Computed values

Task: estimate the HSE06@PBE result for BaSrHf2O6 (space group P4/mmm) (+2% equibiaxial strain in (100)).
Answer: calculated min. direct gap 5.564 eV

Task: estimate the r²SCANh result for SnSSe (space group P3m1).
Answer: calculated min. direct gap 1.550 eV

Task: estimate the PW91 result for NaLiTaNbO6 (space group R3).
Answer: calculated min. direct gap 3.215 eV

Task: estimate the GGA-PBE result for WSSe (space group P-3m1).
Answer: calculated min. direct gap 0.921 eV
When WSSe (alloy, P63/mmc) is measured, the optical gap is 1.77 eV (1 layer, micro-photoluminescence peak).